Ta2TiSiC4 (#156), W atom occupying a Ta lattice site (site 1 of 2), 1 in 8
functional: hybrid DFT (HSE06)
remark: doubtful: the cell isn't fully relaxed
substitution energy: 1.51 eV

TiAu2 (P4/nmm)
functional: DFT (r2SCAN)
atomic volume: 17.2 A^3/atom
expt.: TiAu2 (I4/mmm): volume = 16.74 Å³/atom (diffraction)

CaTiN2 (#59), (100) face, 5.4 Å film
functional: hybrid DFT (HSE06)
calculated band gap: 2.49 eV

MoRhCo2 (#156), (11-20) face, 5.3 Å film
functional: r²SCAN+rVV10
net spin moment: 1.00 μ_B/atom

NiCr2O4 (I41/amd), Fe substituting for Ni, 1 in 4
functional: BEEF-vdW
D(E) averaged from about 0.4 eV below to about 0.4 eV above EF: 0.798 states/eV per atom
spin polarization around the Fermi energy: 4.73 %
total spin moment ms of the cell: 28.71 Bohr magnetons
maximum site-projected spin moment: 3.678 Bohr magnetons

KCdAs (#129), (100) face, 6.8 Å film
functional: optB88-vdW
calculated direct band gap: 0.312 eV

La2YRhPd2Sn3, (010) film, about 13 Å thick ({10-10} on the underlying hexagonal axes)
functional: hybrid DFT (HSE06)
calculated band gap: 0.00 eV

Hf5Te4 (#87)
functional: HSE03
calculated band gap: 0.00 eV

BaCuAs (#198), (001) face, 16.5 Å film
functional: hybrid DFT (HSE06)
VBM depth below vacuum: 3.22 eV

MgV2O4 (#141), Mn atom occupying a vanadium lattice site, 1 in 8
functional: PBEsol+DMFT
remark: not the ground state
maximum long-time d-shell magnetic moment in the paramagnetic phase: 4.660 Bohr magnetons
max. instantaneous d moment: 4.699 Bohr magnetons

Fe2Rh6B (#225), (111) face, 17.9 Å film
functional: DFT (r2SCAN)
work function Φ: 5.09 eV

1T-NbS2 (P-3m1), C substituting for S, 2.78% C
functional: hybrid DFT (HSE06)
remark: doubtful: the cells may differ in a second way, such as a distortion that only some of them made, so their differences needn't come from the stated change
D(E) averaged from about 0.4 eV below to about 0.4 eV above EF: 0.351 states/eV per atom

Hf2Pt2ZnCd (#2)
functional: DFT-PBEsol
atomic volume: 17.5 A^3/atom

full-Heusler TiNi2Sn, (110) face, 4.3 Å film
functional: DFT (r2SCAN)
work function Φ: 4.52 eV

breyite (calcium metasilicate), Bi atom occupying a Si lattice site (site 1 of 3), 1 in 6
functional: DFT (r2SCAN)
total spin moment ms of the cell: 1 Bohr magnetons
maximum site-projected spin moment: 0.316 Bohr magnetons

MoCr3Rh4 (#139)
functional: SevenNet-l3i5 (machine-learned potential)
remark: not the ground state; without LO-TO splitting
top zone-centre optical mode: 266 cm⁻¹

Mg5BeNiO8 (#71)
functional: HSE12
atomic volume: 9.0 A^3/atom

nickel(II) chloride (#186), 2D sheet, 1 layer
functional: TASK
remark: doubtful
average electron effective mass: 2.11 m_0

gallium selenide, neutral Ga vacancy in a sheet, 36-atom cell, Ga-rich
functional: DFT (r2SCAN)
formation energy: 3.23 eV

Mg3ZnO4 (C2/c)
functional: r²SCAN+D3(BJ)-ATM
calculated largest energy gap near the Fermi level: 4.101 eV
calculated energy gap between occupied and unoccupied states: 4.101 eV

Ge2SiC (Pm), neutral C interstitial, 24-atom cell
functional: DFT (LDA)
D(E) averaged from about 0.4 eV below to about 0.4 eV above EF: 0.136 states/eV per atom

Hf4Ir3Cu (#139), Zr atom occupying a Hf lattice site, 25% Zr
functional: r²SCAN+SOC
D(E) averaged from about 0.4 eV below to about 0.4 eV above EF: 0.562 states/eV per atom

ordered SnSe1.5Te0.5 (#6), 2D sheet, 2 layers
functional: r²SCAN+D3(BJ)
remark: doubtful
VBM depth below vacuum: 5.81 eV

GdInO3 (P63cm)
functional: hybrid DFT (HSE06)
calculated largest energy gap near the Fermi level: 3.452 eV
calculated energy gap between occupied and unoccupied states: 3.452 eV
maximum site-projected spin moment: 6.943 Bohr magnetons

RuCo7Si8 (#146), neutral Co vacancy (site 2 of 3), 32-atom cell, from the pure elements
functional: AM05
remark: doubtful: it includes the strain energy of another functional's geometry
formation energy: 1.77 eV

Sr3Zn2Sn4, slab model of the (110) surface, about 9 Å thick (on the ordered crystal's own axes), with Si for the outermost Sn
functional: hybrid DFT (HSE06)
calculated band gap: 0.00 eV

Zr10Si7 (#162), W atom occupying a Zr lattice site (site 1 of 3), 1 in 30
functional: rev-vdW-DF2
D(E) averaged from about 0.4 eV below to about 0.4 eV above EF: 0.552 states/eV per atom

nickel aluminate (#141), Ta atom occupying a Ni lattice site, 1 in 4
functional: DFT (r2SCAN)
remark: doubtful: the run may have ended in a false, metastable or unconverged electronic or spin state
D(E) averaged from about 0.4 eV below to about 0.4 eV above EF: 0.068 states/eV per atom

ThPd2Ge2 (#139), (100) face, 4.3 Å film
functional: DFT-PBEsol
D(E) averaged from about 0.2 eV below to about 0.2 eV above EF: 0.589 states/eV per atom

PdNi4Cu3 (#13), Pt atom occupying a Pd lattice site, 1 in 4
functional: DFT-PBEsol
remark: doubtful: the average over energy may be far from the value at the Fermi level itself, and can even change the other way
spin polarization around the Fermi energy: -42.01 %

β-magnesium molybdate, Au atom occupying a Mg lattice site (site 2 of 2), 1 in 4
functional: BLYP
total spin moment ms of the cell: 1 Bohr magnetons
maximum site-projected spin moment: 0.450 Bohr magnetons

Mg2RuPt9 (#123), neutral B interstitial, 24-atom cell
functional: DFT (LDA)
D(E) averaged from about 0.4 eV below to about 0.4 eV above EF: 0.887 states/eV per atom